Computed values

## V2SiS4 (space group Fd-3m)
HSE06 results
calculated bandgap: 1.56 eV

## KSbSe2 (space group No. 15)
r2SCAN results
calculated bandgap: 1.51 eV

## HgZn2Sb3 (space group No. 14)
HSE06 results
calculated bandgap: 0.20 eV

## Pt2InBi (space group No. 187)
r2SCAN results
calculated bandgap: 0.00 eV

## LiPd2As (space group No. 225)
PBEsol results
calculated bandgap: 0.00 eV

## MgHfN2 (space group R-3m)
r2SCAN+rVV10 results
calculated bandgap: 1.55 eV

## Rb2GaAlSn4 (space group No. 122)
HSE06 results
calculated bandgap: 0.60 eV

## LaAlTeO6 (space group No. 149)
HSE06 results
calculated bandgap: 5.47 eV

## Rb2Pt3S4 (space group No. 69)
r2SCAN results
calculated bandgap: 1.63 eV

## RbAu3S2 (space group P-3m1)
HSE06 results
calculated bandgap: 2.60 eV

## LiI (space group No. 129)
r2SCAN+D4 results
calculated bandgap: 4.03 eV
measured: LiI (Fm-3m): band gap = 5.9 eV

## Cd4TeS3 (space group P3m1)
G0W0 with spin-orbit coupling results
calculated bandgap: 0.77 eV

## BeAu2SiSe4 (space group No. 82)
HSE06 results
calculated bandgap: 1.32 eV

## Zr(TeO3)2 (space group Pa-3)
r2SCAN+rVV10 results
calculated bandgap: 3.71 eV

## Sr2LaO3 (space group No. 139)
PBEsol results
calculated bandgap: 0.00 eV

## HfMo6S8 (space group No. 1)
HSE06 results
calculated bandgap: 1.22 eV

## ZrOS (space group Pnma)
HSE06 results
calculated bandgap: 2.75 eV

## Li4Al2Ti5Nb4O25 (space group No. 1)
HSEsol results
calculated bandgap: 3.90 eV

## CoAl5(BO3)6 (space group No. 147)
an optimally tuned hybrid results
calculated bandgap: 5.96 eV

## Lu2Ir5InB2 (space group No. 127)
PBEsol results
calculated bandgap: 0.00 eV

## Cs4KBaNi6O12 (space group No. 2)
r2SCAN+U results
calculated bandgap: 0.52 eV

## NaTaW2Si6N12 (space group No. 193)
HSE06 results
calculated bandgap: 2.26 eV

## W2Si3P6Se (space group No. 156)
HSE06 results
calculated bandgap: 1.10 eV

## TlRh5S8 (space group C2/m)
HSE06 results
calculated bandgap: 1.14 eV

## HoSnF7 (space group P21)
r2SCAN0 results
remark: 4f levels left out
calculated bandgap: 8.99 eV

## BaCaAg4 (space group P6/mmm)
r2SCAN results
calculated bandgap: 0.00 eV

## β-Ag2MoO4
HSE06 results
calculated bandgap: 3.65 eV
measured: optical gap = 3.38 eV (the highest of five samples, the lowest being 3.30 eV, at an unstated temperature, by diffuse reflectance, on a powder)

## YZrTaO6 (space group No. 149)
PBE0 results
calculated bandgap: 6.50 eV

## Ra2YBiO6 (space group No. 225)
HSE06 results
calculated bandgap: 3.57 eV

## HgCd2ZnSe4 (space group No. 121)
r2SCAN results
calculated bandgap: 0.70 eV

## Mg5Ga6O14 (space group No. 12)
DD-RSH-CAM with spin-orbit coupling results
calculated bandgap: 6.40 eV

## SrSiTeO6 (space group No. 149)
G0W0 with spin-orbit coupling results
calculated bandgap: 6.68 eV